tetragonal LaMnRuSi2 [#119], under uniaxial strain of +3% in the [100] direction
functional: DFT-PBEsol
unit cell dimension c: 10.23 Å
D_calc: 6.756 g/cm³
mean NN distance: 2.545 Å
smallest first-neighbour distance of silicon: 2.383 Å
distance from Si to its farthest first-shell neighbor: 2.623 Å
mean transverse strain ε_trans: -1.016 %

hexagonal CuZnS2 [#187]
functional: PBE+D3(BJ)
remark: doubtful
unit cell dimension c: 17.65 Å

cristobalite-type BAsO4 [I-4], +2% biaxial strain in the (110) plane
functional: DFT-PBEsol
unit cell dimension c: 6.945 Å
D_calc: 3.476 g/cm³
mean NN distance: 1.516 Å
smallest first-neighbour distance of boron: 1.476 Å
distance from B to its farthest first-shell neighbor: 1.476 Å
strain component in the direction normal to (110): -1.297 %
observed: unstrained BAsO4 (tetragonal, I-4): a = 4.467, c = 6.79 Å, density = 3.64 g/cm³ (298 K)

tetragonal Co4Al3Fe [#123], +2% (100) biaxial strain
functional: DFT-PBE
unit cell dimension c: 2.942 Å
D_calc: 6.501 g/cm³
mean NN distance: 2.480 Å
smallest first-neighbour distance of cobalt: 2.468 Å
distance from Co to its farthest first-shell neighbor: 2.945 Å
strain component in the direction normal to (100): -2.021 %

tetragonal Na4Ag4Se2TeS [#107], under uniaxial strain of +1.6% in the [100] direction
functional: DFT (LDA)
unit cell dimension c: 14.12 Å
D_calc: 5.627 g/cm³
mean NN distance: 2.766 Å
smallest first-neighbour distance of silver: 2.647 Å
distance from Ag to its farthest first-shell neighbor: 3.271 Å
mean transverse strain ε_trans: -0.508 %

K4OI2 [I4/mmm], -1% biaxial strain in the (100) plane
functional: DFT-PBE
unit cell dimension c: 17.56 Å
D_calc: 2.821 g/cm³
mean NN distance: 2.902 Å
smallest first-neighbour distance of iodine: 3.605 Å
distance from I to its farthest first-shell neighbor: 3.780 Å
strain component in the direction normal to (100): 0.491 %

trigonal SrGaGeH [#156], +1% (10-10) biaxial strain
functional: DFT-PBE
unit cell dimension c: 5.079 Å
D_calc: 4.774 g/cm³
mean NN distance: 2.162 Å
smallest first-neighbour distance of hydrogen: 1.808 Å
distance from H to its farthest first-shell neighbor: 1.808 Å
strain component in the direction normal to (10-10): -0.449 %

orthorhombic PdPtTe2 [#47], under uniaxial strain of +1.5% in the [001] direction
functional: DFT-PBEsol
remark: doubtful
unit cell dimension c: 6.873 Å

trigonal Ru7Rh2Pt5 [#156], +0.8% (10-10) biaxial strain
functional: DFT-PBEsol
unit cell dimension c: 30.98 Å
D_calc: 15.85 g/cm³
mean NN distance: 2.631 Å
smallest first-neighbour distance of platinum: 2.706 Å
distance from Pt to its farthest first-shell neighbor: 2.887 Å
strain component in the direction normal to (10-10): -0.621 %

moncheite (PtTe2), -0.5% (10-10) biaxial strain
functional: DFT-PBE
unit cell dimension c: 5.356 Å
D_calc: 9.674 g/cm³
mean NN distance: 2.721 Å
smallest first-neighbour distance of platinum: 2.721 Å
distance from Pt to its farthest first-shell neighbor: 2.726 Å
strain component in the direction normal to (10-10): 0.291 %
observed: unstrained PtTe2 (Cd(OH)2 type, P-3m1): a = 4.026, c = 5.221 Å (293 K, X-ray powder diffraction); unstrained PtTe2 (CdI2 type, P-3m1): density = 9.8 g/cm³ (single crystal, slightly Pt-deficient, trace S, hydrostatic weighing)

rhombohedral HgMnSe2 [#160]
functional: DFT-PBE
remark: doubtful
unit cell dimension c: 20.88 Å

orthorhombic AuHO [#39], -2.4% (100) biaxial strain
functional: PBE+D3(BJ)
unit cell dimension c: 5.554 Å
D_calc: 9.631 g/cm³
mean NN distance: 1.364 Å
smallest first-neighbour distance of hydrogen: 0.988 Å
distance from H to its farthest first-shell neighbor: 0.988 Å

tetragonal MnFePdNi5 [#123], +0.8% (100) biaxial strain
functional: DFT-PBEsol
unit cell dimension c: 7.135 Å
D_calc: 9.278 g/cm³
mean NN distance: 2.466 Å
smallest first-neighbour distance of manganese: 2.531 Å
distance from Mn to its farthest first-shell neighbor: 2.612 Å
strain component in the direction normal to (100): -0.872 %

rhombohedral In2Al5 [#166], under uniaxial strain of +1.2% in the [11-20] direction
functional: DFT-PBE
unit cell dimension c: 51.14 Å
D_calc: 4.348 g/cm³
mean NN distance: 2.882 Å
smallest first-neighbour distance of indium: 3.054 Å
distance from In to its farthest first-shell neighbor: 3.382 Å
mean transverse strain ε_trans: -0.367 %

α-FeSi2, under uniaxial strain of -1.5% in the [100] direction
functional: DFT-PBE
unit cell dimension c: 5.167 Å
D_calc: 4.954 g/cm³
mean NN distance: 2.352 Å
smallest first-neighbour distance of iron: 2.373 Å
distance from Fe to its farthest first-shell neighbor: 2.373 Å
mean transverse strain ε_trans: 0.276 %
observed: unstrained FeSi2 (ferdisilicite (tetragonal), P4/mmm): density = 4.99 g/cm³; unstrained FeSi2 (tetragonal, P4/mmm): a = 2.68, c = 5.18 Å

tetragonal PtCu [#99], under uniaxial strain of -4.5% in the [100] direction
functional: DFT (LDA)
unit cell dimension c: 10.92 Å
D_calc: 16.73 g/cm³
mean NN distance: 2.556 Å
smallest first-neighbour distance of copper: 2.463 Å
distance from Cu to its farthest first-shell neighbor: 2.710 Å
mean transverse strain ε_trans: 1.904 %
observed: unstrained PtCu (hongshiite, R-3m): density = 15.75 g/cm³

tetragonal BaMnSb2 [#139], -1.2% (100) biaxial strain
functional: DFT-PBEsol
unit cell dimension c: 23.71 Å
D_calc: 6.390 g/cm³
mean NN distance: 2.980 Å
smallest first-neighbour distance of manganese: 2.671 Å
distance from Mn to its farthest first-shell neighbor: 2.683 Å
strain component in the direction normal to (100): 0.886 %
observed: unstrained BaMnSb2 (I4/mmm): a = 4.53, c = 24.34 Å (diffraction)

CdCl2 [R-3m], -1.5% uniaxial strain along [1-100]
functional: PBE+D3(BJ)
unit cell dimension c: 17.55 Å
D_calc: 4.077 g/cm³
mean NN distance: 2.637 Å
smallest first-neighbour distance of cadmium: 2.637 Å
distance from Cd to its farthest first-shell neighbor: 2.659 Å
mean transverse strain ε_trans: 0.511 %
observed: unstrained CdCl2 (CdCl2 type, R-3m): c = 17.457 Å; unstrained CdCl2 (hexagonal, R-3m): density = 4.047 g/cm³ (298 K)

stannite Cu2MnSnS4 [I-42m], +1.5% biaxial strain in the (100) plane
functional: DFT-PBE
unit cell dimension c: 11.05 Å
D_calc: 4.265 g/cm³
mean NN distance: 2.355 Å
smallest first-neighbour distance of copper: 2.325 Å
distance from Cu to its farthest first-shell neighbor: 2.333 Å
strain component in the direction normal to (100): -2.008 %
observed: unstrained Cu2MnSnS4 (stannite, I-42m): a = 5.49, c = 10.72 Å (300 K); unstrained Cu2MnSnS4 (tetragonal, I-42m): density = 4.38 g/cm³

Ni3Au3Sn2 [R-3m], -1.5% biaxial strain in the (11-20) plane
functional: DFT-PBEsol
unit cell dimension c: 23.26 Å
D_calc: 13.29 g/cm³
mean NN distance: 2.571 Å
smallest first-neighbour distance of tin: 2.489 Å
distance from Sn to its farthest first-shell neighbor: 2.883 Å
strain component in the direction normal to (11-20): 2.130 %

tetragonal LuNi4P2 [#136], -0.75% (100) biaxial strain
functional: DFT-PBEsol
unit cell dimension c: 3.518 Å
D_calc: 9.238 g/cm³
mean NN distance: 2.324 Å
smallest first-neighbour distance of lutetium: 2.747 Å
distance from Lu to its farthest first-shell neighbor: 3.128 Å
strain component in the direction normal to (100): 0.803 %
observed: unstrained LuNi4P2 (P42/mnm): a = 7.047, c = 3.583 Å (powder X-ray diffraction)

rhombohedral TaMoC2 [#166], +1.2% (10-10) biaxial strain
functional: DFT-PBEsol
unit cell dimension c: 15.33 Å
D_calc: 11.66 g/cm³
mean NN distance: 2.195 Å
smallest first-neighbour distance of tantalum: 2.196 Å
distance from Ta to its farthest first-shell neighbor: 2.211 Å
strain component in the direction normal to (10-10): -0.839 %

trigonal CdGeN2 [#156], +2% (10-10) biaxial strain
functional: DFT-PBEsol
unit cell dimension c: 5.891 Å
D_calc: 6.443 g/cm³
mean NN distance: 1.926 Å
smallest first-neighbour distance of cadmium: 2.175 Å
distance from Cd to its farthest first-shell neighbor: 2.312 Å
strain component in the direction normal to (10-10): -1.871 %

beta-Si3N4, under uniaxial strain of +2.4% in the [1-100] direction
functional: DFT-PBE
unit cell dimension c: 2.920 Å
D_calc: 3.094 g/cm³
mean NN distance: 1.751 Å
smallest first-neighbour distance of nitrogen: 1.749 Å
distance from N to its farthest first-shell neighbor: 1.766 Å
mean transverse strain ε_trans: -0.632 %
observed: unstrained Si3N4 (β, P63/m): a = 7.595, c = 2.902 Å (X-ray diffraction), density = 3.2 g/cm³ (whisker)